First-principles data

Within r²SCAN+rVV10, L12 Pt3Sc (No. 221) is found to have a DOS within ~0.2 eV of E_F of 0.655 states/eV per atom, a Fermi-surface average of v_F of 4.081 10⁵ m/s, a G_H of 105.3 GPa, a Hill-averaged Young's modulus of 273.6 GPa, a C11 of 331.4 GPa and a C12 of 175.4 GPa.
Within optB88-vdW, In2Ag2PF (No. 99) (pressure: 10 GPa) is found to have a DOS within ~0.2 eV of E_F of 0.268 states/eV per atom.
Within DFT-PBEsol, D022 VAl3 (I4/mmm) is found to have a DOS within ~0.2 eV of E_F of 0.211 states/eV per atom and a Fermi-surface average of v_F of 2.149 10⁵ m/s.
MoW2Ta2N5 (No. 5) (pressure: 4 GPa) was studied in DFT-PBEsol, where its DOS within ~0.2 eV of E_F equals 0.400 states/eV per atom.
Within RPBE, Pt2MnGa (Fm-3m) (on the lattice of Co2MnGa) is found to have a DOS within ~0.2 eV of E_F of 0.525 states/eV per atom, a Fermi-surface average of v_F of 5.212 10⁵ m/s, a spin polarization P close to the Fermi level of -27.66 % and a largest atomic spin magnetic moment of 3.304 μB.
Within DFT (LDA), VGaSi2 (No. 160) is found to have a DOS within ~0.2 eV of E_F of 0.795 states/eV per atom and a Fermi-surface average of v_F of 4.666 10⁵ m/s.
Pt2GeSi (No. 123) was studied in DFT-PBEsol, where its DOS within ~0.2 eV of E_F equals 0.420 states/eV per atom and its Fermi-surface average of v_F equals 7.975 10⁵ m/s.
Ru3ZrC (No. 221) (pressure: 2 GPa) was studied in PBE+rVV10L, where its DOS within ~0.2 eV of E_F equals 0.302 states/eV per atom.
Nb2Se3 (No. 11) (under biaxial strain of -0.5% in the (001) plane) was studied in DFT-PBE, where its DOS within ~0.2 eV of E_F equals 0.486 states/eV per atom, its ΔE vs. the undeformed cell equals 0.479 meV atom⁻¹ and its ⟨σ_∥⟩ (tension positive) equals -0.619 GPa.
Within DFT-r2SCAN, PbHgO3 (No. 155) (under biaxial strain of +2% in the (0001) plane) (remark: doubtful) is found to have a DOS within ~0.2 eV of E_F of 0.092 states/eV per atom.
body-centered cubic nickel (pressure: 4.5 GPa) was studied in DFT (LDA), where its DOS within ~0.2 eV of E_F equals 1.909 states/eV per atom, its Fermi-surface average of v_F equals 2.543 10⁵ m/s, its spin polarization P close to the Fermi level equals -39.49 %, its largest atomic spin magnetic moment equals 0.427 μB and its enthalpy relative to hcp equals 79.07 meV atom⁻¹. Experimentally, Ni (Fm-3m) at ambient pressure has an ordered moment of 0.6 μB (for Ni, reduced to saturation at 0 K).
Within PBE+D3(BJ), SrGa2In2 (Imm2) (-0.8% biaxial strain in the (010) plane) is found to have a DOS within ~0.2 eV of E_F of 0.314 states/eV per atom.
Within DFT-r2SCAN, Li2VSe2 (P-4m2) is found to have a DOS within ~0.2 eV of E_F of 0.291 states/eV per atom, a spin polarization P close to the Fermi level of 99.91 % and a largest atomic spin magnetic moment of 2.573 μB.
Within DFT-r2SCAN, an ultrathin sheet of Nb2PdS6 is found to have a DOS within ~0.2 eV of E_F of 0.135 states/eV per atom.
indium (In) (No. 225) was studied in RPBE, where its DOS within ~0.2 eV of E_F equals 0.481 states/eV per atom, its Fermi-surface average of v_F equals 13.70 10⁵ m/s, its G_H equals 2.74 GPa, its Hill-averaged Young's modulus equals 7.97 GPa, its C11 equals 31.34 GPa and its C12 equals 30.41 GPa. In the lab, In (A6, I4/mmm) shows a shear modulus of 3.68 GPa. In the lab, In (I4/mmm) shows a Young's modulus of 10.8 GPa (in tension).
TaNbP2 (Pmmn) was studied in r²SCAN+rVV10, where its DOS within ~0.2 eV of E_F equals 0.565 states/eV per atom.